Calculated properties

rock-salt tantalum monocarbide, under biaxial strain of +1.6% in the (110) plane; LDA; N(E) within ~0.2 eV of EF: 0.327 states/eV per atom; mean Fermi speed: 9.134 10⁵ m/s; direction-averaged Drude plasma frequency: 8.018 eV; orientationally averaged ρλ figure of merit: 7.151 10⁻¹⁶ Ω m² [experimental value: unstrained TaC (Fm-3m): plasma energy 7.9 eV (fit to optical phase data)]
TaCo (space group Pm-3m, cubic), keeping the VCo lattice; HSE06; N(E) within ~0.2 eV of EF: 0.227 states/eV per atom; spin polarization near the Fermi level: 25.30 %; largest single-site spin moment (m_max): 1.705 Bohr magnetons
Ta2NiAl3 (space group R-3m, rhombohedral); PBEsol; heat of formation: -0.5 eV/atom
Ba2ZnMoO6 (space group Fm-3m, cubic); rev-vdW-DF2; computed bandgap: 2.2 eV
Ru2CuAl (space group P4/mmm, tetragonal); r2SCAN; heat of formation: -0.2 eV/atom
LiTiRuSb (space group F-43m, cubic); PBEsol on HSE06 bands with spin–orbit coupling; isotropically averaged electron mobility μe at 300 K: 31.13 cm²/Vs; hole mobility μh at 300 K (averaged over directions): 59.31 cm²/Vs
Sc4InAl (space group Amm2, orthorhombic); HSE06; computed bandgap: 0.0 eV
Cd4HgSeTe4 (space group I-4, tetragonal), +2.4% strain applied along the [110] axis; PBEsol; V/N: 33 Å^3/atom
TaRuCoZn (space group F-43m); PBEsol+SOC; N(E) within ~0.2 eV of EF: 0.164 states/eV per atom
Ti2PdIn (space group P4/mmm); PBEsol; V/N: 17 Å^3/atom
YSc2 (space group R-3m); rSCAN; heat of formation: 0.1 eV/atom
MgGa2SnN4 (space group I-42m, tetragonal); HSE06; bulk modulus K: 166 GPa